First-principles data

Calculations on MgSb2O6 (P-421m) with PBEsol (remark: doubtful: the gap is so narrow that the bands may be inverted) yield an electron effective mass m* of 0.19 mₑ. Calculations on MnSe (P63mc) with HSE06 (remark: not the ground state) yield a crystal density of 4.197 g/cm3, an average nearest-neighbor distance of 2.580 Å, a cell parameter a of 4.233 Å, a c lattice constant of 6.828 Å and a Mn-site bond length averaged over the 4 nearest neighbours of 2.582 Å. Experiment gives it a = 4.12, c = 6.72 Å (diffraction). Experiment gives MnSe (Fm-3m) a density of 5.55 g/cm³ (288 K). Calculations on KCN (Cc) (at p = 2 GPa) with mTASK yield a median optical transition energy of 14.55 eV. Calculations on ordered SnS0.75Te0.25 (Amm2) (under biaxial strain of -0.8% in the (100) plane) with r2SCAN yield a cell parameter a of 4.180 Å, a length of lattice vector b of 11.88 Å, a c lattice constant of 8.679 Å, a crystal density of 5.384 g/cm3, an average nearest-neighbor distance of 2.806 Å and a shortest S–neighbor distance in the first coordination shell of 2.737 Å. With r2SCAN+rVV10, we obtain for Hf2ZrSnS8 (P2/m) a calculated energy band gap of 0.7 eV. Calculations on K2CdSiTe4 (Fmm2) (under biaxial strain of +2.25% in the (010) plane) with PBEsol (remark: doubtful: the k-points may have missed a band edge, or a crossing of bands) yield an electron effective mass m* of 0.50 mₑ. With rev-vdW-DF2, we obtain for Se2S (P21) (at p = 2 GPa) an electron effective mass m* of 0.28 mₑ. Calculations on RbFeF6 (R-3m) with PBEsol (remark: without LO-TO splitting) yield a highest-frequency Γ mode without LO–TO splitting of 676 cm-1. Calculations on ordered KFeAl0.5Ga0.5H6 (C2) (under biaxial strain of +1.5% in the (001) plane) with PBEsol yield a volume per atom of 10 Å³/atom. Calculations on ZrTi2Pd5 (P4/mmm) with PBEsol yield a calculated energy band gap of 0.0 eV. Calculations on VNb2S3Se3 (P3m1) with r2SCAN-L yield a net magnetization of 0.1 μB/atom. With r2SCAN, we obtain for W5Te8 (C2/m) (-0.75% uniaxial strain along [001]) a volume per atom of 24 Å³/atom. With r2SCAN, we obtain for IrPd2NiSi4 (Pm) a density of states N(E) averaged over approximately E_F ± 0.2 eV of 0.228 states/eV per atom. With rev-vdW-DF2, we obtain for Cr3Si-type Nb3Si a density of states N(E) averaged over approximately E_F ± 0.2 eV of 1.363 states/eV per atom. Calculations on Ti2NbVO8 (P2/m) with r2SCAN-L yield a net magnetization of 0.2 μB/atom. With r2SCAN, we obtain for TaWNiAl5 (Pmm2) a volume per atom of 15 Å³/atom. With PBEsol, we obtain for Pt16BiSb (C2/m) a calculated energy band gap of 0.0 eV. With PBEsol, we obtain for Au3Li7 (C2/m) (at the lattice parameters of Au3Ag7) a Debye temperature derived from elastic moduli of 185.6 K. With r2SCAN+rVV10, we obtain for TiSnPtSe6 (P3m1) (+2% strain along the [1-100] axis, no transverse cell relaxation) a reflectance at 589 nm of 44.14 %, a RI at 589 nm of 3.731, an absorption index k at 589 nm of 2.082, a RI at 193 nm of 2.246 and an absorption index k at 193 nm of 2.065. Calculations on WRu2Zn (Fm-3m) with RPA@r2SCAN yield a heat of formation of -0.1 eV/atom. Calculations on Ta3Cr2 (I4/mmm) (at the lattice parameters of V3Cr2) with r2SCAN+rVV10 yield a density of states N(E) averaged over approximately E_F ± 0.2 eV of 0.697 states/eV per atom. With SevenNet-0 (machine-learned potential), we obtain for Cs2LiVI6 (P-3m1) (uniaxial [0001] strain of +1%) a volume per atom of 42 Å³/atom. Calculations on InGa5Te3Se3 (Cm) (at p = 1.5 GPa) with HSEsol yield a calculated energy band gap of 1.4 eV. With PBEsol+DMFT, we obtain for Ni2CoCuIn2 (P3m1) ((0001) biaxial strain, ε_∥ = +3%, ε_⊥ = 0) a largest local d moment surviving at long times in the paramagnet of 0.649 Bohr magnetons, a maximum short-time (τ = 0) d-shell moment of 1.495 Bohr magnetons and a quasiparticle mass enhancement of 1.827.